[PBE0] sphalerite zinc selenide, biaxial ε_∥ = -1%, (111) plane: computed smallest direct gap = 2.693 eV; vs experiment: unstrained ZnSe (zincblende, F-43m): band gap = 2.82 eV (0 K)
[HSE06] SiGe (R-3m), +1.5% biaxial strain parallel to (0001), zero out-of-plane strain: computed smallest direct gap = 0.992 eV
[GW (G0W0@LDA)] rock-salt cesium chloride, at 6 GPa: computed smallest direct gap = 7.309 eV; vs experiment: CsCl (Pm-3m) at ambient pressure: band gap = 8.3 eV
[LDA] GeTiO3 (Amm2): computed smallest direct gap = 2.514 eV
[HSE06@PBE] In3Ga3WO12 (R3), biaxial ε_∥ = +2%, (0001) plane: computed smallest direct gap = 3.452 eV
[HSE06@PBE] Cd3HgTe4 (P-43m): computed smallest direct gap = 1.056 eV; vs experiment: Cd0.75Hg0.25Te (alloy, F-43m): optical gap = 1.15 eV (film, electrodeposited as x = 0.72, annealed at 300 C with Hg loss, optical absorption)
[PBEsol] W3MoO12 (Pmmm): computed smallest direct gap = 0.371 eV
[PBE] GeSb2Se4, two-dimensional (2D) nanosheet, uniaxially strained in-plane by -1%, normal to a shortest lattice vector (remark: doubtful: the gap is so narrow that the bands may be crossed or inverted): computed smallest direct gap = 0.411 eV
[PBE0@PBE] Pb2SbNbO6 (Amm2): computed smallest direct gap = 2.212 eV
[PBE] tetragonal strontium molybdate, strained +3% in shear between [001] and [110]: computed smallest direct gap = 3.715 eV
[HSE06@PBE] CdZnF4 (Cmmm), at 9 GPa: computed smallest direct gap = 5.377 eV
[HSE06@PBE] Li3SnC2 (Imm2): computed smallest direct gap = 1.377 eV
[PBE+D3(BJ)] SnGe2SiO8 (C2/m): computed smallest direct gap = 1.716 eV
[HSE06@PBE] WSSe (P-3m1), biaxial ε_∥ = -2%, (0001) plane: computed smallest direct gap = 2.022 eV; vs experiment: WSSe (alloy, P63/mmc): optical gap = 1.77 eV (1 layer, micro-photoluminescence peak)
[PBE] Y2ZnZrO6 (P21/c): computed smallest direct gap = 2.841 eV
[PBEsol] MgCdTe2 (P-4m2): computed smallest direct gap = 1.244 eV
[GW (G0W0@PBE)] BaLi2Se2 (I4/mmm): computed smallest direct gap = 2.986 eV
[GW (G0W0@PBEsol)] NaLi7O4 (P-43m): computed smallest direct gap = 6.729 eV
[r²SCAN] ZnS (zinc sulfide) (P6422): computed smallest direct gap = 2.135 eV; vs experiment: ZnS (sphalerite, F-43m): band gap = 3.6 eV (at Γ)
[HSE06@PBE] Ga2TeSe (P-6m2), at 4 GPa (remark: doubtful: the step to a band edge, which was taken from another method's bands, may not hold here): computed smallest direct gap = 0.868 eV; vs experiment: GaTe0.5Se0.5 (alloy, monoclinic, C2/m): band gap = 1.8 eV (nanostructure, photoluminescence)
[PBE0] NaY2CuS4 (Cmcm), +0.75% uniaxial strain parallel to [001]: computed smallest direct gap = 2.660 eV
[rev-vdW-DF2] HfSSe (C2/m), at 1.5 GPa: computed smallest direct gap = 0.419 eV
[HSE06@PBE] InGaAlN3 (Cm), biaxial ε_∥ = +2.4%, (010) plane: computed smallest direct gap = 1.863 eV
[HSE06@PBE] Li2TaNbO6 (Amm2): computed smallest direct gap = 5.401 eV
[HSE06] ZrHfP2Cl2, sheet: computed smallest direct gap = 2.930 eV
[HSE06] Mg4CdS5 (I-4m2): computed smallest direct gap = 3.826 eV
[HSE06@PBE] CdI2 (cadmium iodide), two-dimensional (2D) nanosheet, under an in-plane biaxial strain of -2%: computed smallest direct gap = 3.544 eV
[PBE+D3] α-NaAlO2 (R-3m), +1% uniaxial strain along [1-100]: computed smallest direct gap = 4.982 eV
[PBEsol] GeSi5N8 (Pm), +3% biaxial strain parallel to (001), zero out-of-plane strain: computed smallest direct gap = 3.658 eV
[rSCAN] rhombohedral potassium niobate (R3m), +1% uniaxial strain parallel to [0001]: computed smallest direct gap = 3.821 eV
[HSE06@PBE] In2SeS (Pmn21), -1.6% biaxial strain in the (001) plane: computed smallest direct gap = 2.180 eV
[PBE] WGeSiO6 (P2): computed smallest direct gap = 0.943 eV